crystal; symmetry; case; method; remark; result; experiment
1T-titanium ditelluride; P-3m1, No. 164; +1.5% [1-100]/[11-20] shear strain; HSE06+D3(BJ); -; calculated E_g 0.00 eV; unstrained TiTe2 (P-3m1): band gap = 0 eV (metallic, no gap)
beta-tungsten; -; biaxial ε_∥ = +0.75%, (001) plane; r²SCAN; -; minimum optical phonon frequency ω_min at the Γ point (imaginary modes negative) 97.56 cm-1; -
potassium hexaiodotellurate (K2TeI6); Fm-3m, No. 225; -; PET-MAD-S 1.6 (machine-learned potential); -; compression modulus 11 GPa; -
MoAl2; Cmcm; -; LAK; -; mean atomic volume 15.3 Å^3/atom; -
V2CAl; R-3m, No. 166; -; r2SCAN+SOC; -; ΔH_f -0.52 eV per atom; V2CAl (P63/mmc): formation enthalpy = -188 kJ/mol (give or take 0.037, at 298 K, from a reaction's equilibrium temperature)
YMnF6; Fm-3m; -; r2SCAN+rVV10; -; mean atomic volume 17.0 Å^3/atom; -
La2TeSeS; P2/m, No. 10; -; SCAN+rVV10; doubtful; m_h* (harmonic average over directions) 0.885 m0; -
YIrZn; Cmcm, No. 63; -; PET-OMAD-S (machine-learned potential); -; "shear modulus (VRH average) 46.70 GPa; Hill-averaged Young's modulus 124.0 GPa; Poisson's ratio from the Hill-averaged bulk and shear moduli 0.328; longitudinal wave speed c_L in a polycrystal 4.183 km s⁻¹; transverse elastic wave velocity in the polycrystal 2.116 km s⁻¹; Debye temperature from elastic constants 267.6 K"; -
LaNiAs; P63/mmc, No. 194; -; TM; -; density of states within about 0.2 eV of the Fermi energy 0.444 states/eV per atom; -
Zr2S2SeTe; P3m1, No. 156; -; LDA; -; ΔH_f -1.39 eV per atom; -
IrAl7; Cmmm, No. 65; -; PBEsol; -; compression modulus 120 GPa; -
Cu3Au-type Ni3Sn; -; +1.6% uniaxial deformation along [001], cell otherwise fixed; PBEsol; -; "density of states within about 0.2 eV of the Fermi energy 0.702 states/eV per atom; mean Fermi speed 1.457 10⁵ m/s; E_strain 2.669 meV atom⁻¹; uniaxial stress (+ tensile, − compressive) 4.255 GPa"; -
CdB; R-3m; -; r²SCAN; -; mean atomic volume 13.6 Å^3/atom; -
InAl3P2Sb2; R3m; -; r2SCAN0; -; calculated E_g 2.10 eV; -
MgZnGeS4; I-4, No. 82; +2.4% uniaxial deformation along [110], cell otherwise fixed; HSE06; -; calculated E_g 3.38 eV; -
YAlN2; P3m1, No. 156; -; MACE-MPA-0 (machine-learned potential); -; compression modulus 125 GPa; -